* cubic Cu2O (cuprous oxide) [Pn-3m, cubic], substitutional Pb on the Cu site, 1 of 16 replaced: PBE+U calculated widest band gap in the vicinity of the Fermi level 0.884 eV, calculated HOMO-LUMO gap 0.000 eV [experimental value: undoped Cu2O (Pn-3m): band gap = 2.0 eV (bulk)]
* tetragonal scandium aluminum nitride (ScAlN2) [P4/mmm, tetragonal]: r2SCAN calculated E_gap 1.11 eV
* (11-20)-oriented wurtzite indium antimonide surface, film 9.4 angstroms in thickness: PBE+D3 E_surf 0.44 J/m²
* orthorhombic Sn3GeO8 [Immm, orthorhombic]: mBJ calculated widest band gap in the vicinity of the Fermi level 2.230 eV, calculated HOMO-LUMO gap 2.230 eV
* PdNiGe2 [Pmn21], (100) surface, 5.3 Å film: r2SCAN (remark: doubtful: it includes the strain energy of another functional's geometry) E_surf 1.30 J/m²
* AlB2-type TiB2 [P6/mmm], neutral Ti vacancy, 24-atom cell: PBE average DOS within approximately ±0.4 eV of the Fermi level 0.194 states/eV per atom
* (110)-oriented alpha-tantalum surface, film 9.3 angstroms in thickness: r²SCAN+rVV10 calculated E_gap 0.00 eV [experimental value: bulk Ta (Im-3m): band gap = 0 eV (a metal, no gap)]
* (100)-oriented monoclinic cobalt monogermanide surface, film 17.1 angstroms in thickness: PBE calculated E_gap 0.00 eV [experimental value: bulk CoGe (P213): band gap = 0 eV (metallic, no gap)]
* monoclinic GeSiN2O [Cm, monoclinic], neutral N vacancy (next to 1 Ge and 2 Si), periodic cell with 30 atoms: revTPSS net spin magnetization integrated over the cell 1 μ_B, max. atomic spin moment m_s 0.165 μ_B
* monoclinic K4Sn3Si9P12 [Pm, monoclinic]: PBE atomic volume 25.1 Å3/atom
* orthorhombic cadmium zinc antimonide (CdZnSb4) [F222, orthorhombic], (110) face, film 9.2 angstroms in thickness: LDA (remark: doubtful: it includes the strain energy of another functional's geometry) E_surf 0.55 J/m²
* T2-MgAl2C2, substitutional Li on the Mg site, 1 of 9 replaced: PBE (remark: doubtful) calculated widest band gap in the vicinity of the Fermi level 1.745 eV
* VO2 (vanadium dioxide), (100)-oriented slab, ca. 11 Å thick, outermost oxygen exchanged for sulfur: PBEsol total magnetic moment per atom 0.32 μB/atom
* cubic Ni2SiO4 (nickel orthosilicate) [Fd-3m, cubic], substitutional Sb on the Si site, 1 of 4 replaced: PBEsol+U (remark: doubtful: the moment doesn't fit the electron count, so bands are partly filled on this k-mesh) net spin magnetization integrated over the cell 15.12 μ_B, max. atomic spin moment m_s 1.733 μ_B
* tetragonal gallium bismuth selenide (Ga2BiSe4) [P4/nnc, tetragonal]: r2SCAN length of lattice vector a 7.873 Å, c-axis lattice parameter 12.64 Å
* CdZn2Te3 [P3m1], In substituting for Zn (site 1 of 2), 1 in 8: HSE03 calculated HOMO-LUMO gap 0.000 eV